{"compound": "TiPtSi", "space_group": "P63mc, #186", "system": "Au(Pt) center, on 1 of 12 sublattice sites", "method": "DFT (LDA)", "D(E) averaged from about 0.4 eV below to about 0.4 eV above EF [states/eV per atom]": 0.500}
{"compound": "GdCd2", "space_group": "P6/mmm, #191", "system": "Lu(Gd) center, doped with 8.33% lutetium", "method": "PBEsol+SOC", "D(E) averaged from about 0.4 eV below to about 0.4 eV above EF [states/eV per atom]": 1.373, "total spin magnetic moment of the cell [μB]": 80.92, "maximum atom-resolved spin moment [μB]": 6.850, "maximum magnitude of the site-projected orbital moment [μB]": 0.099}
{"compound": "Zn12In", "space_group": "I4/mmm, #139", "system": "Ga(Zn) center (site 3 of 3), doped with 8.33% gallium", "method": "hybrid DFT (HSE06)", "D(E) averaged from about 0.4 eV below to about 0.4 eV above EF [states/eV per atom]": 0.283}
{"compound": "Au2BrI", "space_group": "P42cm, #101", "method": "r2SCAN+D3(BJ)", "hole conductivity effective mass (directional harmonic mean) [m₀]": 0.585}
{"compound": "SrAgBi", "space_group": "F-43m", "method": "DFT (PBEsol)", "volume per atom [Å3/atom]": 29.4, "observed": "SrAgBi (P63/mmc): volume = 29.10 Å³/atom (diffraction)"}
{"compound": "Mg3Au2Zn", "space_group": "P4/mmm, #123", "system": "V(Au)⁰ center, relative to the pure elements, supercell of 24 atoms", "method": "hybrid DFT (HSE06)", "remark": "doubtful: it includes the strain energy of another functional's geometry", "defect formation energy [eV]": 1.30}
{"compound": "Mo2SSe2Te", "space_group": "C2/m, #12", "system": "sheet, 1 ML", "method": "DFT (LDA)", "remark": "doubtful: it includes the strain energy of another functional's geometry", "formation energy per atom [eV per atom]": -0.61}
{"compound": "ilmenite NiTiO3", "method": "DFT (r2SCAN)", "remark": "not the ground state", "maximum atom-resolved spin moment [μB]": 1.656, "observed": "ordered moment = 2.3 μB (for Ni, neutron diffraction)"}
{"compound": "Zn3SSe2", "space_group": "P3m1, #156", "system": "V(Zn)⁰ center (site 4 of 6), 36-atom supercell", "method": "DFT (PBEsol)", "calculated largest energy gap near the Fermi level [eV]": 1.461, "calculated E_gap (HOMO-LUMO) [eV]": 0.000}
{"compound": "LaScCu4", "space_group": "P6/mmm", "system": "(10-10) surface, 14.6 Å film", "method": "DFT (r2SCAN)", "surface formation energy [J m-2]": 1.42}
{"compound": "stannite-type Ag2ZnSnS4", "system": "Au(Ag) center, on 1 of 8 sublattice sites", "method": "hybrid DFT (HSE06)", "calculated largest energy gap near the Fermi level [eV]": 1.542, "calculated E_gap (HOMO-LUMO) [eV]": 1.542}
{"compound": "SrCaMg2Hg4Al4", "space_group": "C2/m, #12", "method": "PET-MAD-S 1.6 (machine-learned potential)", "GH [GPa]": 24.83, "Young's modulus E in the Hill approximation [GPa]": 65.08, "maximum zone-centre vibrational frequency of the computational cell [1/cm]": 296.7, "energy of mixing ΔE_mix (reference states: CaMgHg2Al2 and SrMgHg2Al2, both in space group P-3m1) [meV atom⁻¹]": 6.035, "polycrystalline Poisson's ratio ν (Hill average)": 0.310, "polycrystalline P-wave velocity [km/s]": 3.663}
{"compound": "LiO(11-20)", "space_group": "P-6m2, #187", "system": "6.2 Å thick film", "method": "HSE12", "E_vac − E_VBM [eV]": 5.09}
{"compound": "PtAu4Ag4(001)", "space_group": "I4/mmm, #139", "system": "8.2 Å thick film", "method": "hybrid DFT (HSE06)", "calculated band-gap energy [eV]": 0.00}
{"compound": "CaMgZn2Al2", "space_group": "P-3m1, #164", "method": "DFT (LDA)", "D(E) averaged from about 0.4 eV below to about 0.4 eV above EF [states/eV per atom]": 0.386}
{"compound": "La4Ge3", "space_group": "I-43d, #220", "system": "La(i)⁰ center, 28-atom supercell", "method": "r2SCAN+SOC", "remark": "doubtful", "D(E) averaged from about 0.4 eV below to about 0.4 eV above EF [states/eV per atom]": 0.548}
{"compound": "ZrCo3Si2", "space_group": "C2/m, #12", "system": "H(i)⁰ center, 36-atom supercell", "method": "DFT (LDA)", "D(E) averaged from about 0.4 eV below to about 0.4 eV above EF [states/eV per atom]": 0.702}
{"compound": "ScRuGa5", "space_group": "P4/mmm, #123", "system": "Hf(Sc) center, on 1 of 4 sublattice sites", "method": "r2SCAN+SOC", "energy of substitution [eV]": 0.55}
{"compound": "MgZnS2", "space_group": "Cm, #8", "method": "DFT (r2SCAN)", "K0 [GPa]": 69}
{"compound": "post-titanite CaGe2O5", "system": "Au(Ge) center (6-fold site), on 1 of 8 sublattice sites", "method": "vdW-DF-C09", "remark": "doubtful: it includes the strain energy of another functional's geometry", "energy of substitution [eV]": 6.22}
{"compound": "Sb4SSeTe4", "system": "neutral Sb vacancy (site 2 of 4) in a sheet, 20-atom cell", "method": "DFT (PBEsol)", "thickness between the outermost atoms [Å]": 7.401, "average outward breathing displacement of the defect's nearest neighbours [Å]": 0.085, "displacement d_max of the most displaced host atom [Å]": 0.300}
{"compound": "Nb3Si5C8", "space_group": "P3m1, #156", "system": "Sb(Si) center (site 5 of 5), doped with 6.67% antimony", "method": "BEEF-vdW", "D(E) averaged from about 0.4 eV below to about 0.4 eV above EF [states/eV per atom]": 0.354}
{"compound": "Ga2STe2(100)", "space_group": "Imm2, #44", "system": "12.3 Å thick film", "method": "DFT (r2SCAN)", "electron affinity χ [eV]": 3.88}
{"compound": "Pd2Al", "system": "(001) film, about 15 Å thick, with Ag for the outermost Pd", "method": "DFT (PBEsol)", "nearest-neighbor distance averaged over all atoms [Å]": 2.582, "thickness between the outermost atoms [Å]": 13.34, "nearest-neighbour distance from a substitution site to the rest of the slab [Å]": 2.720}
{"compound": "NiCu", "space_group": "I41/amd", "system": "(001) surface, 15.7 Å film", "method": "DFT (PBEsol)", "surface formation energy [J m-2]": 2.31}
{"compound": "Au7AgIn6Sn2", "space_group": "Pmm2, #25", "system": "Au(In)⁰ center (site 4 of 4), 32-atom supercell", "method": "HISS", "D(E) averaged from about 0.4 eV below to about 0.4 eV above EF [states/eV per atom]": 0.283}
{"compound": "FrAgS(100)", "space_group": "Cmcm, #63", "system": "10.7 Å thick film", "method": "r2SCAN+SOC", "remark": "doubtful: it includes the strain energy of another functional's geometry", "surface formation energy [J m-2]": 0.17}
{"compound": "Hf2S", "space_group": "P63/mmc, #194", "system": "I(S) center, on 1 of 8 sublattice sites", "method": "DFT (LDA)", "D(E) averaged from about 0.4 eV below to about 0.4 eV above EF [states/eV per atom]": 0.539}
{"compound": "WFeIr2", "space_group": "P4/mmm", "method": "OFR2", "D(E) averaged from about 0.4 eV below to about 0.4 eV above EF [states/eV per atom]": 0.640}
{"compound": "Al6As5Sb", "space_group": "C222, #21", "system": "Sb(Al)⁰ center (next to 4 As), relative to the pure elements, supercell of 24 atoms", "method": "DFT (LDA)", "remark": "doubtful: it includes the strain energy of another functional's geometry", "defect formation energy [eV]": 2.40}
{"compound": "InGa3AlP5", "space_group": "Imm2", "system": "(100) surface, 7.8 Å film", "method": "DFT (PBEsol)", "surface formation energy [J m-2]": 0.84}
{"compound": "CaAg6Ga4", "space_group": "P-6m2, #187", "method": "hybrid DFT (HSE06)", "formation energy per atom [eV per atom]": -0.13}